Calculated properties

[HSE06] Zn6SeTe5 (P3m1): calculated smallest direct gap = 1.620 eV, hole mass (harmonic mean over directions) = 0.294 m_e
[PBE0+SOC] Al4GeHfO10 (Amm2, orthorhombic): calculated smallest direct gap = 6.612 eV
[r2SCAN] In3Al2P4As (R3m, rhombohedral), with the lattice vectors of Ga3Al2P4As: calculated smallest direct gap = 2.235 eV
[r2SCAN] rocksalt NaBr (Fm-3m, cubic): calculated smallest direct gap = 5.028 eV; vs experimental value: band gap = 7.1 eV
[AM05] KGaGeSeS3 (P1, triclinic): calculated smallest direct gap = 2.513 eV
[rVV10] In3GaSe2S2 (R3m, rhombohedral), +3% axial strain in the [11-20] direction (remark: doubtful: the gap is so narrow that the bands may be crossed or inverted): calculated smallest direct gap = 0.218 eV
[r2SCAN+D3(BJ)] In2AlGa3P6 (P1): calculated smallest direct gap = 1.911 eV
[DD-r2SCANH] ScInN2 (R-3m, rhombohedral), biaxially strained by +1.5% in the (0001) plane: calculated smallest direct gap = 2.615 eV
[revPBE0] Hg2Ge2P3As (C2, monoclinic): calculated smallest direct gap = 1.130 eV
[GW (G0W0@r2SCAN)] In3Ga5P2As6 (R3m, rhombohedral), biaxially strained by -0.8% in the (0001) plane: calculated smallest direct gap = 0.807 eV
[DSH] SrAl2S4 (I422): calculated smallest direct gap = 5.922 eV
[TASK] PbAg2S2 (P-3m1, trigonal): calculated smallest direct gap = 1.199 eV
[PBEsol] BaLa2ZnS5 (I4/mcm): calculated smallest direct gap = 1.303 eV
[MN12-SX] Ga5AlSb5As (P3m1, trigonal): calculated smallest direct gap = 0.585 eV
[DD-RSH-CAM] CsRbS2 (Pmc21, orthorhombic): calculated smallest direct gap = 4.181 eV
[HSEsol] Li2LuO6Br (R-3), at 8 GPa: calculated smallest direct gap = 3.852 eV
[TPSSh] AgGaSeTe (I212121, orthorhombic), with the lattice vectors of AgAlSeTe: calculated smallest direct gap = 1.094 eV
[HSE06] Hf3SnO8 (I-42m), +2.4% biaxial strain in the (001) plane: calculated smallest direct gap = 5.125 eV
[HSE06] Y2ScInN4 (Pmm2, orthorhombic), [001] axis strained by -3.6%, remaining dimensions unchanged: calculated smallest direct gap = 1.734 eV
[mBEEF] MgCdS2 (P-4m2, tetragonal), biaxially strained by -2.4% in the (001) plane: calculated smallest direct gap = 2.965 eV
[optB88-vdW] Hg3Ga3Te2SeI3 (P31m, trigonal): calculated smallest direct gap = 0.509 eV
[HSE06] In4AlP4As (I-4m2): calculated smallest direct gap = 1.490 eV, hole mass (harmonic mean over directions) = 0.207 m_e
[r2SCANh] CaPbS2 (C2/m): calculated smallest direct gap = 2.785 eV
[r2SCAN0] SnGeBi2Te5 (R3m), +2.4% uniaxial strain along [1-100]: calculated smallest direct gap = 0.858 eV